{"compound": "SnSr₂S₄", "space_group": "Ama2", "method": "r2SCAN+rVV10", "calculated least direct gap with spin-orbit coupling [eV]": 3.01}
{"compound": "Mg₄Te₃S", "space_group": "Pmm2", "method": "r2SCAN+rVV10", "calculated least direct gap with spin-orbit coupling [eV]": 2.24}
{"compound": "RbSbB₂O₆", "space_group": "Cc", "method": "r²SCAN", "calculated least direct gap with spin-orbit coupling [eV]": 4.00}
{"compound": "MgCu₂GeTe₄", "space_group": "I4̄2m", "method": "r2SCAN+rVV10", "calculated least direct gap with spin-orbit coupling [eV]": 0.25}
{"compound": "SnCdNa₂S₄", "space_group": "I4̄", "method": "r2SCAN+rVV10", "calculated least direct gap with spin-orbit coupling [eV]": 2.37}
{"compound": "TaLiO₃", "space_group": "Pnma", "method": "r²SCAN", "calculated least direct gap with spin-orbit coupling [eV]": 3.18, "expt.": "TaLiO3 (R3c): smallest direct gap 4.9 eV (298 K)"}
{"compound": "Cd2Zn2TeSe3", "space_group": "C2", "method": "r2SCAN+rVV10", "calculated least direct gap with spin-orbit coupling [eV]": 1.13}
{"compound": "α-W₂HfO₈", "method": "r²SCAN", "calculated least direct gap with spin-orbit coupling [eV]": 4.41}
{"compound": "Bi2TeS5", "space_group": "Cmcm", "method": "r2SCAN+rVV10", "calculated least direct gap with spin-orbit coupling [eV]": 0.45}
{"compound": "Pb₂BO₃Br", "space_group": "P321", "method": "r²SCAN", "calculated least direct gap with spin-orbit coupling [eV]": 3.42, "expt.": "band gap 3.33 eV (UV absorption edge)"}
{"compound": "Zn3TeSe2", "space_group": "Cc", "method": "r2SCAN+rVV10", "calculated least direct gap with spin-orbit coupling [eV]": 1.57}
{"compound": "La3SbO7", "space_group": "Cmcm", "method": "r²SCAN", "calculated least direct gap with spin-orbit coupling [eV]": 3.95}